trigonal TaW₂MoS₈ in P3m1, -1.5% uniaxial strain along [1-100] by r2SCAN+D3(BJ) => atomic volume 18 Å3/atom
4H-silicon carbide, +2% biaxial strain in the (0001) plane by PET-OMat-S (machine-learned potential) => atomic volume 11 Å3/atom [experiment: unstrained SiC (24-layer polytype, R3m): volume = 10.37 Å³/atom (diffraction)]
orthorhombic Ta₃WMo₂ in Amm2, -2.25% uniaxial strain along [010] by EAM (force field) => atomic volume 17 Å3/atom
orthorhombic Re₂MoO₉ in Cmmm by PW91 => atomic volume 15 Å3/atom
monoclinic ordered GaAs₀.₇₅Sb₀.₂₅ in Cm, +0.5% biaxial strain in the (001) plane by DFT (PBEsol) => atomic volume 24 Å3/atom
rock-salt yttrium antimonide by PW91 => atomic volume 30 Å3/atom [experiment: volume = 29.28 Å³/atom (diffraction)]
211 MAX phase vanadium aluminum carbide, +2.4% uniaxial strain along [11-20] by DFT-LDA => atomic volume 12 Å3/atom
tetragonal ordered Mo₀.₅W₀.₅O₃ in P4mm, +1.5% uniaxial strain along [100] by PET-MAD-S 1.6 (machine-learned potential) => atomic volume 14 Å3/atom
tetragonal hafnium silicate in I4₁md, at 10 GPa by r2SCAN meta-GGA => atomic volume 10 Å3/atom [experiment: HfSiO4 (I41/amd) at ambient pressure: volume = 10.73 Å³/atom (diffraction)]
tetragonal CsSnClI₂ in P4/mmm, at 2 GPa by MACE-MPA-0 (machine-learned potential) => atomic volume 41 Å3/atom
orthorhombic LaBi₂ in Cmce by DFT (PBEsol) => atomic volume 32 Å3/atom
hexagonal AuAg in P6̄m2 by EAM (force field) => atomic volume 17 Å3/atom